According to MACE-MPA-0 (machine-learned potential), β-ThNi2P2 has a mean atomic volume of 15.2 Å³/atom.
According to r2SCAN, a (010) film of NaO2 (approximately 8 Å thick, with S on the outermost O sites) has a theoretical bandgap energy of 0.00 eV.
At the SCAN level, orthorhombic Y2AlSi2 in Immm shows a DOS within ~0.4 eV of E_F of 0.400 states/eV per atom.
At the r²SCAN+D3(BJ)-ATM level, orthorhombic ordered Ba0.5Sr0.5Hf0.5Zr0.5O3 in Pmmm shows an ω_max(Γ) of the simulation cell of 813.7 cm-1.
When In0.5Al0.5P (zincblende random alloy, F-43m) is measured, the smallest direct gap is 2.6 eV (film, low-temperature optical absorption). At the HSE06@PBE level, the (11-20) surface of CuPt-ordered In0.5Al0.5P (10.1-Å-thick slab) shows a theoretical smallest direct gap of 2.122 eV.
Measurements on bulk GaAs (zincblende, F-43m) find a band gap of 1.42 eV (297 K, earlier measurement quoted from literature). At the PBEsol level, the (11-20) surface of WZ GaAs (12.0-Å-thick slab) shows a theoretical smallest direct gap of 1.188 eV.
According to rVV10, the (110) surface of tetragonal ordered Ta0.5Nb0.5Ru in P4/mmm (6.4-Å-thick slab) has a workfunction of 4.81 eV.
At the PBE level, trigonal Ga6P3As2Sb in P3m1 shows a lattice constant a of 4.033 Å and a unit-cell parameter c of 19.81 Å.
At the r2SCAN level, the (110) surface of orthorhombic SnSSe in Imma (5.3-Å-thick slab) shows a VBM depth below vacuum of 5.94 eV.
Measurements on bulk ZrO2 (tetragonal, P42/nmc) find a band gap of 5.8 eV. At the HSE06@PBE level, the (100) surface of tetragonal ZrO2 (5.4-Å-thick slab) shows a theoretical bandgap energy of 4.50 eV.
According to PBE0, carbon substituting for nitrogen (CN) in rhombohedral BaSrNBr in R3m (on 1 of 7 sublattice sites) (remark: doubtful) has a theoretical maximum bandgap in the neighbourhood of the Fermi energy of 2.255 eV.
When In0.5Ga0.5N (alloy, wurtzite, P63mc) is measured, the band gap is 1.75 eV (film, 295 K, optical absorption). According to vdW-DF2, the (11-20) surface of trigonal ordered In0.5Ga0.5N in P3m1 (8.4-Å-thick slab) has a theoretical smallest direct gap of 0.726 eV.
According to PBEsol, the (001) surface of monoclinic TiGeSi in C2/c (4.3-Å-thick slab) has a workfunction of 3.96 eV.
According to PBE0@PBE, the (110) surface of thortveitite-type Y2Si2O7 (10.8-Å-thick slab) has a VBM depth below vacuum of 8.03 eV.
According to CHGNet 0.3.0 (machine-learned potential), the (100) surface of orthorhombic Pb4SnSeTe4 in Imm2 (9.1-Å-thick slab) has a surface energy of 0.14 J m-2.
According to PBE, the (100) surface of LaSi2NbO8 in I-4m2 (10.4 Å film) has a surface energy of 0.34 J m-2.
At the PBE level, the (001) surface of Al4GeO8 in C2/m (15.2 Å film) shows a mean NN distance of 1.801 Å, a film thickness t from the outermost nuclear positions of 14.44 Å and a minimum interatomic distance of 1.726 Å.
At the PET-OMAD-S (machine-learned potential) level, a neutral yttrium antisite on the scandium site (YSc) in tetragonal ordered YSc0.5In0.5N2 in I-4m2 (32-site supercell, all Δμ = 0 relative to the elemental phases) shows a formation energy of 0.22 eV.
At the PBEsol level, trigonal TiCrSe2 in P-3m1 shows a density of states at the Fermi energy of 0.846 states/eV per atom, an average band velocity magnitude at E_F of 2.810 10⁵ m/s, a spin polarization near the Fermi level of -12.47 % and a largest on-site spin moment of 2.865 μB.
At the MACE-MPA-0 (machine-learned potential) level, the (0001) surface of hexagonal Gd2O3 in P-3m1 (11.7 Å film) shows a surface energy of 0.79 J m-2.
At the HSE06@PBE level, the (11-20) surface of rhombohedral Ca2NI in R-3m (5.6-Å-thick slab) shows a theoretical smallest direct gap of 1.619 eV.
At the MACE-MPA-0 (machine-learned potential) level, rhombohedral ordered Cd0.5Zn0.5Sn0.75Ge0.25O3 in R3 shows a VRH shear modulus G of 24.48 GPa, an E_Hill of 68.55 GPa, a C11 of 238.4 GPa, a C12 of 117.5 GPa, a C13 of 56.57 GPa and a C33 of 147.0 GPa.
According to PBE+rVV10L, Si substituting for Al in Hf4AlN3 in P63/mmc (25% Si) has a DOS within ~0.4 eV of E_F of 0.270 states/eV per atom.
At the PBE level, a neutral nitrogen interstitial (N_i) in rhombohedral Nb4C3 in R-3m (28-atom supercell, Nb-rich conditions) (remark: doubtful: it includes the strain energy of another functional's geometry) shows a formation energy of -2.31 eV.
At the MACE-MPA-0 (machine-learned potential) level, a neutral vacant aluminum site (VAl) in trigonal Ga2AlAs3 in P3m1 (24-site supercell, all Δμ = 0 relative to the elemental phases) shows a formation energy of 3.00 eV.
According to PBEsol, rhombohedral CsMgCl3 in R-3m has a mean atomic volume of 26.8 Å³/atom.
According to PBEsol, tetragonal ordered CuBr0.5Cl0.5 in P-4m2 has a mean atomic volume of 20.1 Å³/atom.
According to rVV10, P substituting for C in NbMo2CN2 in P-6m2 (1 in 4) has a DOS within ~0.4 eV of E_F of 0.310 states/eV per atom.
According to PBEsol, the (10-10) surface of trigonal ScHf2C3 in P-3m1 (5.7-Å-thick slab) has a DOS within ~0.2 eV of E_F of 0.769 states/eV per atom.
According to r2SCAN, a neutral oxygen interstitial (O_i) in orthorhombic NbWMoSi6 in Fmm2 (27-site supercell, all Δμ = 0 relative to the elemental phases) has a formation energy of 0.98 eV.
According to PBEsol, the (11-20) surface of hexagonal AgCd in P-6m2 (6.0-Å-thick slab) has a surface energy of 0.86 J m-2.
According to PBE, the (001) surface of ScGe in Cmcm (9.3 Å film) has a DOS within ~0.2 eV of E_F of 0.493 states/eV per atom.